{"compound": "antifluorite K₂Te", "measured": "volume = 45.15 Å³/atom (diffraction)", "method": "r²SCAN", "volume [Å³/atom]": 46}
{"compound": "ScAs", "space_group": "P6₃/mmc", "system": "from an initial WZ structure", "measured": "ScAs (NaCl type, Fm-3m): formation enthalpy = -272.7 kJ/mol (298 K)", "method": "PBE", "remark": "doubtful: it includes the strain energy of another functional's geometry", "formation energy [eV/atom]": -1.2}
{"compound": "W₂N", "space_group": "P4₂/mnm", "system": "constrained to the Ti₂N lattice", "method": "revPBE", "theoretical band gap [eV]": 0.0}
{"compound": "L12 Mg₃In", "space_group": "Pm-3m", "method": "SevenNet-0 (machine-learned potential)", "volume [Å³/atom]": 23}
{"compound": "KBr", "space_group": "Pm-3m", "measured": "KBr (rock salt, Fm-3m): band gap = 7.4 eV (mostly low-temperature values)", "method": "r²SCAN", "theoretical band gap [eV]": 4.8}
{"compound": "Co₂RuAl", "space_group": "Fm-3m", "method": "PW91", "net magnetic moment [μB/atom]": 1.0}
{"compound": "La₃MnBr₃", "space_group": "Pm-3m", "system": "ferromagnetic order", "method": "PBE", "lattice constant a [Å]": 6.089, "density [g/cm³]": 5.232, "mean distance to the nearest neighbour [Å]": 3.045}
{"compound": "BaAl₄", "space_group": "I4/mmm", "method": "PBE", "volume [Å³/atom]": 24}
{"compound": "MoPt₉", "space_group": "P-6m2", "method": "PET-MAD-S 1.6 (machine-learned potential)", "formation energy [eV/atom]": 0.0}
{"compound": "ZrHfO₄", "space_group": "P-4m2", "method": "PBE", "lattice constant a [Å]": 3.605, "lattice constant c [Å]": 5.255, "density [g/cm³]": 8.113, "mean distance to the nearest neighbour [Å]": 2.072, "shortest distance from Zr to its first shell of neighbours [Å]": 2.077, "longest distance from Zr to its first shell of neighbours [Å]": 2.077}
{"compound": "Ti3CrCN3", "space_group": "Cm", "system": "-3% uniaxial strain along [001]", "method": "PBEsol", "volume [Å³/atom]": 9}
{"compound": "Li₂TaNbO₆", "space_group": "R3", "system": "under biaxial strain of -1.6% in the (0001) plane", "method": "LDA", "hole mass (harmonic mean over directions) [m_e]": 2.198, "energy relative to the unstrained cell [meV/atom]": 4.508, "mean in-plane stress, positive in tension [GPa]": -4.074}
{"compound": "NiSi", "space_group": "F-43m", "method": "r²SCAN", "density of states within about 0.2 eV of the Fermi level [states/eV per atom]": 0.447, "mean Fermi velocity [10⁵ m/s]": 9.125}
{"compound": "CrNiTe2", "space_group": "P-3m1", "method": "PBEsol", "density of states within about 0.2 eV of the Fermi level [states/eV per atom]": 0.649, "mean Fermi velocity [10⁵ m/s]": 3.908, "spin polarisation near the Fermi level [%]": 34.86, "largest spin moment on one atom [μB]": 2.811}
{"compound": "Zn₂Hg₂Se₃Te", "space_group": "Pm", "system": "+1.2% axial strain in the [100] direction", "method": "Stillinger-Weber (force field)", "volume [Å³/atom]": 27}
{"compound": "RbAsF₆", "space_group": "R-3", "method": "PBEsol", "theoretical smallest direct gap [eV]": 5.401}
{"compound": "GeSb2Se4", "space_group": "I-4m2", "method": "PET-MAD-S 1.6 (machine-learned potential)", "volume [Å³/atom]": 26}
{"compound": "ZnO", "measured": "highest zone-centre phonon = 552 cm⁻¹ (the silent B1 mode, at 10 K, by inelastic neutron scattering, on a single crystal)", "method": "PBE", "remark": "without LO-TO splitting", "highest zone-center phonon frequency [cm-1]": 509}
{"compound": "GeSi₅C₅Sn", "space_group": "P3m1", "system": "under biaxial strain of +1% in the (0001) plane", "method": "PET-OMat-S (machine-learned potential)", "energy relative to the unstrained cell [meV/atom]": 2.146, "mean in-plane stress, positive in tension [GPa]": 2.738}
{"compound": "β-SiBr₄", "measured": "volume = 33.91 Å³/atom (147 K, diffraction)", "method": "rev-vdW-DF2", "volume [Å³/atom]": 33}
{"compound": "In3GaS6", "space_group": "R3", "method": "MACE-MPA-0 (machine-learned potential)", "remark": "without LO-TO splitting", "highest zone-center phonon frequency [cm-1]": 317}
{"compound": "Sr₂HfZrO₆", "space_group": "P2₁/c", "system": "under biaxial strain of +1.6% in the (001) plane", "method": "r²SCAN", "remark": "doubtful", "hole mass (harmonic mean over directions) [m_e]": 5.999}
{"compound": "V₂W₂CN₃", "space_group": "Pmm2", "system": "under biaxial strain of +2% in the (001) plane", "method": "PW91", "volume [Å³/atom]": 10}
{"compound": "D022 NbNi₃", "method": "LDA", "density of states within about 0.2 eV of the Fermi level [states/eV per atom]": 0.404, "mean Fermi velocity [10⁵ m/s]": 4.146}
{"compound": "TaGe₂", "space_group": "P6₂22", "measured": "a = 4.95, c = 6.74 Å (hexagonal), density = 11.28 g/cm³ (CrSi2 type, pycnometric)", "method": "r²SCAN", "lattice constant a [Å]": 4.972, "lattice constant c [Å]": 6.743, "density [g/cm³]": 11.26, "mean distance to the nearest neighbour [Å]": 2.660, "shortest distance from Ge to its first shell of neighbours [Å]": 2.653, "longest distance from Ge to its first shell of neighbours [Å]": 2.897}
{"compound": "In₄Te₂SeS", "space_group": "P3m1", "system": "under biaxial strain of -4.5% in the (0001) plane, other dimensions fixed", "method": "LDA", "remark": "doubtful: the gap is so narrow that the bands may be inverted", "mean electron effective mass [m_e]": 0.06}
{"compound": "GeSi2", "space_group": "P3m1", "system": "+2% uniaxial strain along [0001]", "method": "GFN1-xTB (tight binding)", "theoretical smallest direct gap [eV]": 1.050}
{"compound": "TaN", "space_group": "P6₃/mmc", "method": "optB86b-vdW", "density of states within about 0.2 eV of the Fermi level [states/eV per atom]": 0.165, "mean Fermi velocity [10⁵ m/s]": 4.090}
{"compound": "zinc-blende SiGe", "measured": "Si0.5Ge0.5 (diamond-type random alloy, Fd-3m): highest zone-centre phonon = 490 cm⁻¹ (film, 300 K, Raman scattering)", "method": "RPBE", "remark": "without LO-TO splitting", "highest zone-center phonon frequency [cm-1]": 394}
{"compound": "β-quartz SiO₂", "system": "under biaxial strain of -0.8% in the (0001) plane", "measured": "unstrained SiO2 (P6222): volume = 13.23 Å³/atom (diffraction)", "method": "PET-MAD-S 1.6 (machine-learned potential)", "volume [Å³/atom]": 14}
{"compound": "delafossite PtCoO₂", "method": "optB88-vdW", "mean Fermi velocity [10⁵ m/s]": 5.860}
{"compound": "Zn₂STe", "space_group": "R3m", "measured": "ZnS0.5Te0.5 (alloy): band gap = 2.36 eV", "method": "HSE06@PBE", "theoretical band gap [eV]": 1.1}